Calculated properties

Compound, Space group, System, measured, Functional, Remark, Result
In4Se3, Pnnm, -, -, r2SCAN meta-GGA, -, volume 29 Å³ per atom
BaBi2O6, "P-31m, trigonal", -, -, PBE0, -, volume 17 Å³ per atom
Au3In5Pr2, "Cmc21, orthorhombic", -, -, r2SCAN meta-GGA, -, density 10.18 g/cm³; energy above competing phases -8 meV/atom; states at Fermi level 0.40 per eV per atom
zircon-type O4ScV, "I41/amd, tetragonal", -, "bulk modulus = 178 GPa (zircon, 300 K, high-pressure powder XRD)", r2SCAN meta-GGA, -, bulk modulus 165 GPa
AgCd2InS4, I-42m, -, -, DD-r²SCANH with spin-orbit coupling, -, excess of the least direct gap over the band gap by DD-r2SCANH 0.00 eV
Cd3ZnS4, P-43m, "temperature: 300, mass of: Cd, mass: 65.4", -, "Boltzmann equation in PET-MAD, on a structure that the potential relaxed and DFT didn't, with Cd's mass set to 65.4", -, "share of the lattice thermal conductivity that is tunnelling between modes at 300 K by the Boltzmann equation in a learned potential, with one element's mass changed 1.65 %; share of the heat-carrying phonons' scattering that is by four-phonon collisions at 300 K by the Boltzmann equation in a learned potential, with one element's mass changed 28.1 %; free path beyond which half of the heat is carried at 300 K by the Boltzmann equation in a learned potential, with one element's mass changed 173.3 nm; lattice thermal conductivity along a at 300 K by the Boltzmann equation in a learned potential, with one element's mass changed 13.67 W/(m K); lattice thermal conductivity along b at 300 K by the Boltzmann equation in a learned potential, with one element's mass changed 13.67 W/(m K); lattice thermal conductivity along c at 300 K by the Boltzmann equation in a learned potential, with one element's mass changed 13.67 W/(m K)"
spinel Fe2MnO4, "Fd-3m, cubic", -, "Fe2MnO4 (Fd-3m): highest zone-centre phonon = 609 cm⁻¹ (nanostructure, 6 nm, Raman)", HSE06 hybrid DFT, -, "highest vibration at Γ, without the longitudinal shift, in HSE06 649 cm⁻¹; strength of the strongest infrared line in HSE06 4170 km/mol per formula unit; strength per volume of all the infrared lines in HSE06 74.28 km/mol per Å³; share of the strongest infrared line in the strength of all, in HSE06 73 %; frequency of the strongest infrared line in HSE06 289 cm⁻¹"
Sr2Pd2Ge, Fdd2, -, -, r2SCAN meta-GGA, -, density 6.40 g/cm³; energy above competing phases -37 meV/atom; cohesive energy 3.89 eV/atom; states at Fermi level 0.10 per eV per atom
Al3Fe8, "R-3m, rhombohedral", -, -, r2SCAN meta-GGA, -, net moment 1.8 μB per atom
Y2Ni3In5, Cmc21, -, -, r2SCAN meta-GGA, -, plasma energy in r2SCAN 3.25 eV; resistivity at 300 K of a square wire 8 nm wide in r2SCAN 25.8 μΩ cm; phonon-limited resistivity at 77 K by Ziman's formula in r2SCAN 8.19 μΩ cm; Drude lifetime of the electrons at 300 K in r2SCAN 11.0 fs; rise of the phonon-limited resistivity with temperature at 300 K in r2SCAN 0.349 % per K; ratio of the highest to the lowest resistivity by direction 6.72
MgNi6Y12, "Im-3, cubic", -, -, r2SCAN meta-GGA, -, volume 25 Å³ per atom
α-C2SiTi3, -, -, -, r2SCAN meta-GGA, -, net moment 0.0 μB per atom
wurtzite-derived MoN4Zn3, -, -, -, "Meep, on r²SCAN with the gap of HSE06", -, wire-grid extinction ratio at 193 nm 31.8 dB; wire-grid transmittance at 193 nm 25 %
Zr3BeN, Cmcm, -, -, "phonons alone in r²SCAN, at 300 K", -, "mean free path of electrons at 300 K in r2SCAN, with any correction for spin-orbit coupling 2.8 nm; phonon-limited resistivity at 300 K in r2SCAN, with any correction for spin-orbit coupling 65.76 μΩ cm"
Pd8AuTe2, C2/m, -, -, r2SCAN meta-GGA, -, ratio of the second-greatest to the greatest of the three principal plasma energies 0.99; share of sunlight that a flat surface absorbs 36 %; transmittance of daylight through a film 10 nm thick 24 %; plasmonic quality −ε1/ε2 at 633 nm 0.36; reflectance at 633 nm 62 %; contrast of the reflectance between polarisations at 633 nm 12 points
AgTi2, "I4/mmm, tetragonal", -, -, r2SCAN meta-GGA, -, net moment 0.0 μB per atom
Ba2Mg(BO3)2, R-3m, -, -, r2SCAN meta-GGA, without LO-TO splitting, top optical phonon 1231 cm⁻¹
ordered Mg0.25Cd0.75S, "P-43m, cubic", -, -, QSGW with the vertex, -, band gap by QSGW with the vertex 3.32 eV; least direct gap by QSGW with the vertex 3.32 eV
(0001)-oriented HfNTiZn surface, "P63mc, hexagonal", -, -, r2SCAN meta-GGA, -, surface energy 1.8 J/m²
Hf5GaSn3, P63/mcm, -, -, r2SCAN meta-GGA, -, energy of formation -0.5 eV per atom
dolomite-type BaTi(BO3)2, R-3, -, -, r²SCAN with independent particles and HSE06's gap, -, Abbe number 29.1; spread of the onset of absorption between polarisations 0.05 eV; electronic permittivity by independent particles 3.53; limiting solar efficiency of a film 500 nm thick 0.0 %; absorption coefficient at 589 nm 0.00 per μm
FeMn2Sn3, "Cmmm, orthorhombic", -, -, r2SCAN meta-GGA, -, energy of formation 0.0 eV per atom
InZr, "P4/mmm, tetragonal", -, -, r2SCAN meta-GGA, -, shear modulus 55 GPa; Young's modulus 140 GPa
LiBaSb, P63/mmc, -, -, HSE06 hybrid DFT, -, computed least direct gap 1.45 eV
CuGd3O6, "P-1, triclinic", temperature: 300, -, Boltzmann equation in r²SCAN+U, -, "mean width of the phonons, as a share of their frequency, at 300 K by the Boltzmann equation in r2SCAN+U 2.67 %; share of the lattice thermal conductivity that is tunnelling between modes at 300 K by the Boltzmann equation in r2SCAN+U 13.75 %"
CNTh2, "R-3m, rhombohedral", -, -, r2SCAN meta-GGA, -, density 11.05 g/cm³; energy above competing phases -3 meV/atom; cohesive energy 7.17 eV/atom; states at Fermi level 0.31 per eV per atom
perovskite LaO3Pd, -, -, -, r²SCAN+rVV10, -, bulk modulus 180 GPa
AlCsF4, "P-62m, hexagonal", -, -, r2SCAN meta-GGA, -, computed band gap 8.1 eV
As4CdGa4S, "R3m, rhombohedral", "temperature: 300, mass of: Cd, mass: 200.6", -, "Boltzmann equation in r²SCAN, with Cd's mass set to 200.6", -, "share of the lattice thermal conductivity that is tunnelling between modes at 300 K by the Boltzmann equation in r2SCAN, with one element's mass changed 1.00 %; share of the heat-carrying phonons' scattering that is by four-phonon collisions at 300 K by the Boltzmann equation in r2SCAN, with one element's mass changed 12.0 %; free path beyond which half of the heat is carried at 300 K by the Boltzmann equation in r2SCAN, with one element's mass changed 62.9 nm; lattice thermal conductivity along a at 300 K by the Boltzmann equation in r2SCAN, with one element's mass changed 16.84 W/(m K); lattice thermal conductivity along b at 300 K by the Boltzmann equation in r2SCAN, with one element's mass changed 16.84 W/(m K); lattice thermal conductivity along c at 300 K by the Boltzmann equation in r2SCAN, with one element's mass changed 5.15 W/(m K)"
Hf2TiO6, P42/mnm, -, -, "Meep, on r²SCAN with the gap of HSE06", -, wire-grid extinction ratio at 193 nm 21.4 dB; wire-grid transmittance at 193 nm 36 %
Ge8Te7S, R3m, -, -, r²SCAN+rVV10, -, "mean linear thermal expansion at 300 K in the full quasi-harmonic approximation by r2SCAN 15.5 10⁻⁶/K; share of the positive part of the expansion at 300 K that modes with a negative Grüneisen parameter cancel, by r2SCAN 2 %"
S5Sc6Si, "C2/m, monoclinic", -, -, r2SCAN meta-GGA, -, net moment 0.0 μB per atom